LDA gives LiAuAl2Se4 [I-42m] a calculated min. direct gap of 1.111 eV. mBEEF predicts that baddeleyite-type titanium dioxide (+3% axial strain along [010] at fixed cross-section) has a calculated min. direct gap of 2.855 eV. When unstrained TiO2 (anatase, I41/amd) is measured, the smallest direct gap is 3.98 eV (experiment quoted from earlier work). r²SCAN gives As1 Li1 Na5 Sb1 [R3m, rhombohedral] a calculated min. direct gap of 0.617 eV. HSE06 predicts that Tl2VSCl5 [I4mm] (+1% biaxial strain in the (001) plane) has a calculated min. direct gap of 2.076 eV, an energy relative to the unstrained structure of 0.187 meV/atom and a ⟨σ∥⟩ (tension positive) of 0.163 GPa. DD-RSH-CAM predicts that rock-salt KBr [Fm-3m] (+3% uniaxial strain along [111], other dimensions held) has a calculated min. direct gap of 7.562 eV. In the lab, unstrained KBr (Fm-3m) shows a band gap of 7.4 eV. r²SCAN gives Ba2 Cd1 N2 [I4/mmm, tetragonal] (uniaxial strain ε = +1% along [110]) a calculated min. direct gap of 0.628 eV. evGW0@r²SCAN predicts that Cl6 In1 Rb1 Zn1 [P312, trigonal] has a calculated min. direct gap of 6.930 eV. HSE06+D3(BJ) gives CH3N3O2Se [P-1, triclinic] a calculated min. direct gap of 5.051 eV.